DFT results

[HISS] molybdenum diarsenide [C2/m]: average volume per atom = 16.3 Å^3/atom [observed: MoAs2 (C2): volume 16.77 Å³/atom (diffraction)]